Simulation summary

monoclinic SrScAgTe$_3$ (No. 12) / DFT (r2SCAN) / m$_h$* (harmonic average over directions) 0.310 m₀ / Hill shear modulus 21.65 GPa / Hill Young's modulus E$_H$ 55.87 GPa / ΔE relative to P21/m 47.69 meV/atom / isotropic Poisson ratio (VRH) 0.290
ZnSe (Fm-3m), at 8 GPa / MS-PBEl / D(E) averaged from about 0.2 eV below to about 0.2 eV above E$_F$ 0.295 states/eV per atom / Fermi velocity averaged over the Fermi surface 4.981 10⁵ m/s
monoclinic Mn$_2$Pt$_2$Ni$_7$ (No. 12) / DFT-PBEsol / D(E) averaged from about 0.4 eV below to about 0.4 eV above E$_F$ 1.346 states/eV per atom / DOS spin polarization near E$_F$ -9.03 % / largest on-site spin moment 3.093 μB
tetragonal WPd$_3$Cu$_2$ (No. 123), (001) biaxial strain, ε = +2% / r2SCAN+SOC / average volume per atom 14.0 Å³ per atom
rhombohedral InGaZnO$_4$ (No. 160), shear strain of +4.5% between the [11$\bar{2}$0] and [1$\bar{1}$00] directions / TPSSh / theoretical smallest valence-to-conduction band gap at the same k-point 2.228 eV; vs measured: unstrained InGaZnO4 (R-3m): band gap 3.5 eV (single crystal)
trigonal CdHg$_5$S$_5$Se (No. 156) / Stillinger-Weber (force field) (remark: without LO-TO splitting) / highest Γ-point phonon frequency 364 cm-1
cubic perovskite BaNpO$_3$ / PBEsol+SOC / total magnetic moment per atom 0.53 Bohr magnetons per atom
trigonal Co$_2$NiAg$_3$ (No. 156), (0001) biaxial strain, ε = +2% / DFT-PBEsol / total magnetic moment per atom 0.69 Bohr magnetons per atom
orthorhombic MgFeIr (No. 74), moments alternating up-down-up-down / DFT (r2SCAN) (remark: doubtful) / ΔE vs. the FM-start solution -50.21 meV per Fe atom
tetragonal MgMnSe$_2$ (No. 115), pressure: 3 GPa / DFT-PBEsol / largest on-site spin moment 4.242 μB / MCA energy (positive for easy-axis anisotropy) 0.031 meV/atom / K$_{MCA}$ (> 0 for an easy axis) 0.205 MJ/m³ / m$_L$ (most magnetic element) 0.013 μB
Mg2Ni3As (R-3m) / vdW-DF2 / average volume per atom 14.9 Å³ per atom
orthorhombic MnNF (No. 31), pressure: 2 GPa / DFT (r2SCAN) / cell length a 2.860 Å / unit cell dimension b 4.761 Å / lattice parameter c 4.337 Å / D$_{calc}$ 4.944 g/cm3 / average nearest-neighbour interatomic distance 1.889 Å / shortest center-to-vertex distance in the N coordination polyhedron 1.820 Å
V5MnSi2 (P-4m2), -0.75% uniaxial strain along [001] / mBEEF / theoretical band gap 0.00 eV
Cu2InBSe4 (Ama2) / hybrid DFT (HSE06) / theoretical smallest valence-to-conduction band gap at the same k-point 0.367 eV
tetragonal SrNi$_2$SiGe (No. 107) / hybrid DFT (HSE06) / D(E) averaged from about 0.2 eV below to about 0.2 eV above E$_F$ 0.415 states/eV per atom / Hill shear modulus 41.53 GPa / Hill Young's modulus E$_H$ 102.4 GPa / elastic stiffness constant C$_{11}$ 179.2 GPa / elastic stiffness constant C$_{12}$ 13.24 GPa / elastic stiffness constant C$_{13}$ 34.92 GPa
monoclinic Al$_2$B$_4$SbAs$_5$ (No. 8) / DFT (r2SCAN) / ⟨d$_{NN}$⟩ (Sb site, 2-fold coordination) 2.275 Å
hexagonal CsCdCO$_3$F (No. 187) / HSE06@PBE / theoretical band gap 3.19 eV
orthorhombic ScCo (No. 63), keeping the YCo lattice / hybrid DFT (HSE06) / total magnetic moment per atom 0.31 Bohr magnetons per atom
rhombohedral TaZrW$_2$C$_3$ (No. 160) / PET-OMat-S (machine-learned potential) / formation energy from the elements -0.25 eV/atom
LaAuCdAs2 (P3m1) / DFT-PBEsol / D(E) averaged from about 0.2 eV below to about 0.2 eV above E$_F$ 0.030 states/eV per atom / elastic stiffness constant C$_{11}$ 134.5 GPa / elastic stiffness constant C$_{12}$ 45.15 GPa / elastic stiffness constant C$_{13}$ 29.06 GPa / elastic stiffness constant C$_{33}$ 84.36 GPa / elastic stiffness constant C$_{44}$ -11.68 GPa
monoclinic Co$_3$PtNi$_2$ (No. 10) / DFT-PBEsol / bulk modulus 238 GPa
Co2NiIn2 (R3m) / hybrid DFT (HSE06) / total magnetic moment per atom 0.82 Bohr magnetons per atom
trigonal GeSi$_4$C$_5$ (No. 156) / HLE17 / theoretical smallest valence-to-conduction band gap at the same k-point 3.797 eV
monoclinic Mn$_3$Pt$_5$ (No. 10), (001) biaxial strain, ε = +0.5% / PBEsol+DMFT / largest local d moment surviving at long times in the paramagnet 3.851 μB / max. d-shell μ$_{inst}$ 3.970 μB
tetragonal In$_2$GaN$_3$ (No. 115) / hybrid DFT (HSE06) / cell length a 3.398 Å / lattice parameter c 14.55 Å / D$_{calc}$ 6.749 g/cm3 / average nearest-neighbour interatomic distance 2.064 Å
Ba3SrPo4 (Pm-3m) / LAK / average volume per atom 47.2 Å³ per atom
monoclinic Ni$_2$Se$_3$S (No. 12), (010) biaxial strain, ε = -0.75% / rev-vdW-DF2 / average volume per atom 17.0 Å³ per atom
orthorhombic Sr$_2$IrRhZn$_4$ (No. 38) / hybrid DFT (HSE06) / formation energy from the elements -0.38 eV/atom
rhombohedral BaLa$_2$Ir (No. 166), (0001) biaxial strain, ε = -0.5% / DFT (r2SCAN) / cell length a 4.270 Å / lattice parameter c 31.25 Å / D$_{calc}$ 6.131 g/cm3 / average nearest-neighbour interatomic distance 3.225 Å / shortest center-to-vertex distance in the Ir coordination polyhedron 2.876 Å / maximum first-shell bond length around iridium 2.876 Å
rhombohedral Ge$_2$S$_3$H$_2$ (No. 148) / r2SCAN+D3(BJ) / electron effective mass m* 0.75 m₀
C5FeO5 (C2/c) / r2SCAN+D3(BJ) (remark: without LO-TO splitting) / highest Γ-point phonon frequency 2160 cm-1; vs measured: highest zone-centre phonon 2116 cm⁻¹ (120 K, Raman spectroscopy)
trigonal GaAl$_2$P$_3$ (No. 156), uniaxial strain ε = +0.8% along [0001] / GW (G0W0@PBE) / theoretical band gap 2.21 eV